Simulation summary

At the PET-OMat-S (machine-learned potential) level, AlInWO6 (space group P312) (+2% equibiaxial strain in (10-10), other strain components zero) shows an E(ε) − E(0) of 12.58 meV/atom and a half-trace of the in-plane stress tensor (compression negative) of 8.788 GPa.

According to r2SCAN, ScPdGa (space group P-6m2) has a mean atomic volume of 17.4 Å3/atom.

According to r2SCAN+D3(BJ), Cs3NbSe3Te (space group R3m) has an E_form of -1.27 eV/atom.

According to HSE06+D3(BJ), In2BiSbS2 (space group Cm) (-3% uniaxial deformation along [010], cell otherwise fixed) has a theoretical direct band gap of 1.105 eV, an E(ε) − E(0) of 6.418 meV/atom and a uniaxial stress (tension positive) of -2.588 GPa.

According to MVS, Ta4SiC2Sb (space group P-6m2) has a N(E) within ~0.2 eV of E_F of 0.369 states/eV per atom.

At the r2SCAN level, CaIr2SiPb (space group I4mm) (in the CaIr2SiGe lattice) shows an avg. NN distance r_NN of 2.479 Å and a Pb-site bond length averaged over the 5 nearest neighbours of 2.601 Å.

At the rVV10 level, Hf3ZrSe5Te3 (space group P3m1) shows a bulk modulus B of 32 GPa.

At the AM05 level, Zr5TiSn2 (space group I4/mmm) (+4.5% [001]/[110] shear strain) shows a theoretical electronic band gap of 0.00 eV.

According to PBEsol, BaMgIn3 (space group I-4m2) (biaxial ε_∥ = +1%, (001) plane) has a N(E) within ~0.2 eV of E_F of 0.343 states/eV per atom, an E(ε) − E(0) of 1.364 meV/atom and a half-trace of the in-plane stress tensor (compression negative) of 0.689 GPa.

According to LDA, Cd4Br3Cl5 (space group Pm) has an E_form of -1.42 eV/atom.

At the SG4 level, Ti2ZrVGe2 (space group P-4m2) shows an E_form of -0.57 eV/atom.

At the PBEsol level, AgErTe2 (space group R-3m) (remark: doubtful) shows a lattice parameter a of 4.365 Å.

At the r2SCAN level, TaSb2 (space group I4/mmm) (remark: doubtful) shows a mean Fermi speed of 7.648 10⁵ m/s.

At the LDA level, Cu7Si (space group Fm-3m) (+1% uniaxial strain along [110]) shows a theoretical electronic band gap of 0.00 eV.

At the rev-vdW-DF2 level, ZnGeTe2 (space group P3m1) (remark: doubtful) shows an electron band mass of 0.21 m_e.

According to r2SCAN+rVV10, NbS (space group P-6m2) (biaxial ε_∥ = +2%, (10-10) plane) has a mean atomic volume of 15.9 Å3/atom. In the lab, unstrained NbS (P-6m2) shows a volume of 15.55 Å³/atom (diffraction).

According to r2SCAN+D3(BJ), WMo2S5Te (space group P3m1) (+1% biaxial strain in the (0001) plane) has a lattice parameter a of 3.258 Å, a lattice constant c of 18.80 Å, a D_calc of 6.379 g/cc, an avg. NN distance r_NN of 2.448 Å, a smallest first-neighbour distance of molybdenum of 2.400 Å and a maximum distance from Mo to its first-shell neighbors of 2.696 Å.

At the evGW0@PBEsol level, AgHS (space group Aem2) (biaxial ε_∥ = -1.5%, (100) plane) shows a theoretical electronic band gap of 3.24 eV.

At the HSE06 level, PdGaAl (space group F-43m) shows a mean atomic volume of 17.2 Å3/atom.

According to PET-OMat-S+D3(BJ) (machine-learned potential), HfTiO4 (space group I4_1md) (ε_[001] = +3.6%, uniaxial) (remark: without LO-TO splitting) has a highest Γ-point phonon frequency of 796 cm^-1.

According to PET-OMat-S (machine-learned potential), MgGa2 (space group P6/mmm) has a shear modulus (VRH average) of 5.34 GPa, an isotropic Young's modulus in the Voigt–Reuss–Hill (VRH) scheme of 15.43 GPa, an elastic stiffness coefficient c11 of 60.49 GPa, an elastic stiffness coefficient c12 of 56.86 GPa, an elastic stiffness coefficient c13 of 39.23 GPa and an elastic stiffness coefficient c33 of 47.97 GPa.

According to PBEsol, InPdAu6 (space group I4/mmm) (remark: without LO-TO splitting) has a highest Γ-point phonon frequency of 158 cm^-1.

According to MACE-MPA-0 (machine-learned potential), BaZnTe2O7 (space group Ama2) (-2% biaxial strain in the (001) plane) has a mean atomic volume of 14.5 Å3/atom. When unstrained BaZnTe2O7 (Ama2) is measured, the volume is 14.12 Å³/atom (296 K, diffraction).

At the r2SCAN+D3(BJ) level, Ga2Si2O7 (space group C2/m) shows a theoretical direct band gap of 4.614 eV.

At the r2SCAN level, IrCu2Al4 (space group Cmmm) shows a N(E) within ~0.2 eV of E_F of 0.228 states/eV per atom, a shear modulus (VRH average) of 96.64 GPa, an isotropic Young's modulus in the Voigt–Reuss–Hill (VRH) scheme of 239.0 GPa, a VRH Poisson's ratio of 0.236, a longitudinal wave velocity of the polycrystalline aggregate of 6.291 km/s and a transverse acoustic velocity v_T in polycrystalline form of 3.696 km/s.

According to optPBE-vdW, SO3 (space group P2_1/c) (remark: without LO-TO splitting) has a highest Γ-point phonon frequency of 1405 cm^-1.

At the SevenNet-l3i5 (machine-learned potential) level, Li2SiO3 (space group Cc) shows an E_form of -2.50 eV/atom. In experiments on Li2SiO3 (Cmc21), the formation enthalpy is -381.2 kcal/mol (single crystal, 298 K).

At the PBEsol level, LaFeF6 (space group Fm-3m) shows a net magnetization of 0.62 μ_B/atom.

At the PBEsol level, Ti6RuAlC4 (space group P-6m2) shows a bulk modulus B of 195 GPa.

According to PET-OMat-S (machine-learned potential), B3N2P (space group I-4m2) (at 20 GPa) has a directionally averaged lattice thermal conductivity κ_L at 300 K of 275.4 W/m-K, a κ_ph(300 K) perpendicular to the c axis of 318.3 W/m-K and an average lattice thermal conductivity of the isotopically pure crystal at 300 K of 307.5 W/m-K.

At the rSCAN level, Ti3In (space group I4/mmm) (ε_[001] = -1%, uniaxial) shows a N(E) within ~0.2 eV of E_F of 0.820 states/eV per atom and a mean Fermi speed of 2.636 10⁵ m/s.

According to SCAN+rVV10, GeO2 (space group Pa-3) has a mean atomic volume of 8.6 Å3/atom. Experiment gives GeO2 (P42/mnm) a volume of 9.23 Å³/atom (diffraction).